Computed values

Q: What does PET-OMat-S (machine-learned potential) give for the Mn-Fe-Co-Ni compound MnFeCo₂₀Ni₂ (Amm2)?
A: The average volume per atom is 11 Å³ per atom.

Q: What does PET-MAD-S 1.6 (machine-learned potential) give for HgZn4SeTe4 (Cm)?
A: The average volume per atom is 28 Å³ per atom.

Q: What does PET-OMat-S (machine-learned potential) give for La2Pt8Cu2AlGa3 (Pm)?
A: The average volume per atom is 18 Å³ per atom.

Q: What does r²SCAN give for Cd₄ZnHgSe₅Te (Cm)?
A: The average volume per atom is 29 Å³ per atom.

Q: What does MACE-MPA-0 (machine-learned potential) give for the Ti-Co-Pd compound Ti₄CoPd (P4/mmm) (remark: doubtful: it relaxed to a cell whose proportions differ from the given one's by over 8%)?
A: The average volume per atom is 15 Å³ per atom.

Q: What does r²SCAN give for Pb₄MgSe₃S₂ (P1)?
A: The average volume per atom is 27 Å³ per atom.

Q: What does PBEsol give for Co₄Ni₂Zn₂C (cobalt nickel zinc carbide) (P4/mmm)?
A: The average volume per atom is 10 Å³ per atom.

Task: estimate the MACE-MPA-0 (machine-learned potential) result for the Ta-W-Mo compound Ta₄W₄Mo₃ (C2/m).
Answer: average volume per atom 17 Å³ per atom

Task: estimate the r²SCAN result for the Nb-Au compound NbAu₂ (I4/mmm).
Answer: average volume per atom 17 Å³ per atom
Measurements on NbAu2 (P6/mmm) find a volume of 16.89 Å³/atom (diffraction).

Q: What does PBEsol give for wurtz-stannite Ag₂CdSiS₄?
A: The average volume per atom is 22 Å³ per atom.

Task: estimate the r2SCAN+SOC result for the Ba-Pt-Zn compound BaPt₂Zn₂ (I4/mmm).
Answer: average volume per atom 21 Å³ per atom

Task: estimate the PET-OMat-S+D3(BJ) (machine-learned potential) result for GaGeSe (C2/m).
Answer: average volume per atom 24 Å³ per atom